| crystal | symmetry | case | theory | calculated energy gap [eV] | measured |
|---|---|---|---|---|---|
| Te | Pm-3m | started as R-3m | r2SCAN+D3(BJ) | 0.00 | Te (hexagonal, P3121): band gap = 0.32 eV (electrical conductivity) |
| LiSb3O8 | P2_1/c | at p = 9 GPa | r2SCANh | 3.03 | - |
| WSSe | P-3m1 | +1.5% [1-100]/[11-20] shear strain | PBE0@PBE | 1.80 | WSSe (P3m1): optical gap = 1.84 eV (film, 1 layer, photoluminescence band centre) |
| ScCu2GaO4 | P-3m1 | on the lattice of ScCu2InO4 | PBE0 | 2.40 | - |
| 2H-SiC | - | uniaxial ε_[0001] = +1%, ε⊥ = 0 | GLLB-SC | 3.79 | unstrained SiC (2H, P63mc): band gap = 3.2 eV |
| chalcopyrite AlAgTe2 | - | uniaxially strained by +1.5% along [100] | PBE+D3 | 1.28 | unstrained AlAgTe2 (chalcopyrite, I-42d): band gap = 2.27 eV (direct) |
| ordered PbS0.5Se0.5 | Imma | - | HSE03 | 0.49 | PbS0.5Se0.5 (alloy, Fm-3m): band gap = 0.33 eV (300 K) |
| rock-salt CsF | Fm-3m | - | HSE06@PBE | 7.39 | band gap = 9.9 eV (rocksalt) |
| TiO2 | C222_1 | - | GGA-PBE | 3.29 | TiO2 (TiO2(B)): band gap = 3.0 eV (n-type) |
| SnIn2CuO6 | P-6m2 | - | HSE | 0.00 | - |
| LaNbO4 | P-4m2 | - | r²SCAN | 1.74 | LaNbO4 (monoclinic fergusonite, C2/c): band gap = 4.35 eV (powder, UV-vis diffuse reflectance) |
| anatase-type SnO2 | - | - | GGA-PBE | 0.83 | SnO2 (phase not stated): band gap = 3.6 eV (bulk, approximate) |